DFT results

r2SCAN+D3(BJ) predicts that cubic MoO₂ (molybdenum dioxide) (Fd-3m) has a volume of 11.3 Å³/atom. When MoO2 (P21/c) is measured, the volume is 10.83 Å³/atom (diffraction).

PET-MAD-S 1.6 (machine-learned potential) gives trigonal HfZrTiN₃ (P3m1) a volume of 11.1 Å³/atom.

DFT-PBE gives AgAu2N (P4/mmm) (-0.5% biaxial strain in the (001) plane) a volume of 20.1 Å³/atom.

PET-MAD-S 1.6 (machine-learned potential) predicts that hexagonal TaNbC₂ (P-6) (pressure: 2 GPa) has a volume of 12.1 Å³/atom.

DFT-PBE predicts that CaMgPt3O8 (R3m) has a volume of 12.8 Å³/atom.

DFT-PBEsol predicts that Sc2InAlN4 (R-3m) (-2% uniaxial strain along [0001]) has a volume of 10.7 Å³/atom.

DFT-PBEsol predicts that tetragonal Cs₂Ge₂Cl₃I₃ (P-4m2) has a volume of 34.7 Å³/atom.

PET-OMat-S (machine-learned potential) gives rhombohedral CdZnSeTe (R3m) a volume of 24.0 Å³/atom.